DFT results

intermetallic FePtPd₆ in Cmcm, #63 by EAM (force field) -> shear modulus (Hill average) 60.07 GPa, Young's modulus (Hill average) 163.6 GPa, Poisson's ratio (Hill average) 0.362, longitudinal speed of sound in a polycrystal 4.633 km/s, transverse speed of sound in a polycrystal 2.156 km/s, elastic Debye temperature 297.9 K
hafnium nickel germanide HfNiGe in F-43m, #216, -1% biaxial strain in the (001) plane by DFT (PBE) -> energy relative to the unstrained cell 3.029 meV/atom, mean in-plane stress, positive in tension -2.811 GPa
lead telluride, freestanding sheet by DFT (PBEsol) -> ionization potential 5.0 eV
aluminum niobium carbide AlNbC₂ in P6₃mc, #186 by DFT (PBEsol) -> hole mass (harmonic mean over directions) 0.728 m_e
cubic strontium titanate in Pm-3m, #221, +0.75% uniaxial strain along [111] by optB88-vdW -> volume 12 Å³ per atom [experiment: unstrained SrTiO3 (Pm-3m): volume = 11.91 Å³/atom (diffraction)]
Hg4PTe2Br in Pmm2 by DFT (PBE) -> density of states within about 0.2 eV of the Fermi level 0.022 states/eV per atom
niobium platinum selenide NbPtSe₄ in P2/m, #10, on the lattice of VPtSe4 by DFT (PBE) -> theoretical band gap 0.0 eV
cadmoselite (cadmium selenide) by PBE+rVV10L -> volume 29 Å³ per atom [experiment: volume = 28.05 Å³/atom (diffraction)]
hexagonal tungsten trioxide in P6/mmm, #191 by DFT (r2SCAN) -> lattice constant a 7.404 Å, lattice constant c 3.808 Å, density 6.388 g/cm³, mean distance to the nearest neighbour 1.906 Å [experiment: a = 7.298, c = 3.899 Å (powder, diffraction); WO3 (monoclinic, P21/c): density = 7.2 g/cm³]
HfSi₂GeO₈ in Cm, #8 by DFT (PBE) -> hole mass (harmonic mean over directions) 4.108 m_e
cesium gold oxide CsAu₃O₂ in P-3m1, #164, -2.25% biaxial strain in the (10-10) plane by DFT (PBE) (remark: doubtful) -> mean electron mass 1.76 electron masses
InBP2 in R3m, +1.5% biaxial strain in the (10-10) plane by DFT (PBE) -> volume 19 Å³ per atom
MoSe2, sheet, +0.5% uniaxial strain along a shortest lattice vector by DFT (PBEsol) -> lowest optical phonon at the zone centre (negative if imaginary) 167.6 cm⁻¹
Nb₂TaCN₂ in P-6m2, #187, +4.5% biaxial strain in the (0001) plane by PW91 -> theoretical band gap 0.0 eV
palladium copper antimonide Pd₃Cu₃Sb₂ in Pmm2, #25, on the lattice of Ag3Cu3Sb2 by revPBE -> density of states within about 0.2 eV of the Fermi level 0.432 states/eV per atom
WMo3Se4Te4 in P-6m2, -1% biaxial strain in the (0001) plane by rev-vdW-DF2 -> lattice constant a 3.384 Å, lattice constant c 27.21 Å, density 7.986 g/cm³, mean distance to the nearest neighbour 2.620 Å, shortest distance from Se to its first shell of neighbours 2.549 Å, longest distance from Se to its first shell of neighbours 2.558 Å
Li₂SbNbO₆ in R3, #146 by CHGNet 0.3.0 (machine-learned potential) -> volume 11 Å³ per atom
Co2B in I4/mcm, +2% biaxial strain in the (001) plane by DFT (LDA) -> strain normal to the (001) plane -2.058 %
HfZrO4 in Pmmn, at 1.5 GPa by DFT (PBEsol) -> longest distance from Hf to its first shell of neighbours 2.062 Å, change in volume -0.755 %
Zr2CSn MAX phase in P63/mmc, -1.5% biaxial strain in the (0001) plane by DFT (r2SCAN) -> density of states within about 0.2 eV of the Fermi level 0.389 states/eV per atom, energy relative to the unstrained cell 6.271 meV/atom, mean in-plane stress, positive in tension -3.612 GPa
vanadium manganese oxide VMn₃O₈ in R-3m, #166, +1.5% uniaxial strain along [11-20] by PBE+D3(BJ) -> lattice constant a 5.784 Å, lattice constant c 13.56 Å, density 4.319 g/cm³, mean distance to the nearest neighbour 1.917 Å, shortest distance from V to its first shell of neighbours 1.920 Å, longest distance from V to its first shell of neighbours 1.938 Å
Sc₃BN₄ in Cmc2₁, #36 by DFT (PBE) -> lowest optical phonon at the zone centre (negative if imaginary) -351.0 cm⁻¹, mean electronic relative permittivity 8.017, long-wavelength refractive index (mean over directions) 2.832
HfSSe in P3m1, #156 by GW (G₀W₀@LDA) -> theoretical band gap 1.1 eV
gallium scandium aluminum nitride Ga₄ScAlN₆ in Cm, #8, -1.2% uniaxial strain along [001] by DFT (LDA) -> theoretical smallest direct gap 2.424 eV
platinum nickel silicide PtNiSi₂ in Pmc2₁, #26, +1% uniaxial strain along [010] by DFT (PBE) -> volume 14 Å³ per atom
boron phosphide, freestanding sheet by DFT (r2SCAN) -> ionization potential 5.3 eV
HS in P6₃mc, #186 by DFT (LDA) -> energy of formation 0.1 eV per atom
sodium manganese oxide Na₅MnO₅ in C2/c, #15, spins alternating (001) planes by PBE+U -> volume 14 Å³ per atom
Ga₂PAs in P3m1, #156, +1.5% shear strain between [11-20] and [1-100] by DFT (PBEsol) -> lowest optical phonon at the zone centre (negative if imaginary) 63.18 cm⁻¹
indium gallium aluminum nitride InGaAl₂N₄ in P-42m, #111, +1% biaxial strain in the (001) plane by r2SCAN+D3(BJ) -> theoretical smallest direct gap 2.413 eV
BiSbSeTe₂, freestanding sheet, +4.5% uniaxial strain in its plane, at right angles to a shortest lattice vector by PBE0@PBE -> electron affinity 4.4 eV
yttrium scandium indium nitride YSc₂In₂N₅ in Immm, #71 by DFT (PBEsol) -> volume 12 Å³ per atom